First-principles data

Task: estimate the AM05 result for Cs2GeClBr5 in I4mm, tetragonal.
Answer: calculated bandgap energy 0.8 eV

Q: What does DFT-LDA give for HfSi3O8 in C2/m, monoclinic?
A: The calculated bandgap energy is 3.3 eV.

Q: What does HSE06 hybrid DFT give for SrAgPt2Sn in I-4m2, tetragonal?
A: The calculated bandgap energy is 0.0 eV.

Task: estimate the DFT (PBEsol) result for Cr2N in P63/mmc.
Answer: calculated bandgap energy 0.0 eV
Experiment gives Cr2N (P-31m) a band gap of 0 eV (metallic, no gap).

Q: What does DFT-LDA give for YTi2Al9 in P-3m1, trigonal?
A: The calculated bandgap energy is 0.0 eV.

Q: What does HSE06 hybrid DFT give for lead(II) oxide in P2_13, cubic?
A: The calculated bandgap energy is 3.1 eV.
In experiments on PbO (tetragonal alpha-PbO (litharge), P4/nmm), the band gap is 1.8 eV (single crystal, reflectivity).

Q: What does HSE06 hybrid DFT give for GeSi8C in R3m, rhombohedral (P = 16 GPa)?
A: The calculated bandgap energy is 0.0 eV.

Q: What does r2SCAN meta-GGA give for Ga4TiO8 in C2/m, monoclinic?
A: The calculated bandgap energy is 3.0 eV.

Q: What does HSE06 hybrid DFT give for HfRh2Zn in Fm-3m, cubic?
A: The calculated bandgap energy is 0.0 eV.

Q: What does SG4 give for Al3N2As in I-4m2, tetragonal?
A: The calculated bandgap energy is 0.0 eV.

Task: estimate the HISS result for NbMo4Pt2Ru in P-4m2, tetragonal.
Answer: calculated bandgap energy 0.0 eV

Q: What does DFT-LDA give for Mg8Cu2AlZn in P422?
A: The calculated bandgap energy is 0.0 eV.

Q: What does r2SCAN meta-GGA give for Ru2ZnP in P4/mmm?
A: The calculated bandgap energy is 0.0 eV.

Q: What does r²SCAN+SOC give for lithium hexafluorotantalate in Fm-3m, cubic?
A: The calculated bandgap energy is 6.8 eV.

Task: estimate the HSE06 hybrid DFT result for hexagonal HfRuP.
Answer: calculated bandgap energy 0.0 eV
Experiment gives it a band gap of 0 eV (hexagonal Fe2P type, a metal, no gap).

Q: What does r2SCAN meta-GGA give for WTaS3Se in P3m1, trigonal?
A: The calculated bandgap energy is 0.0 eV.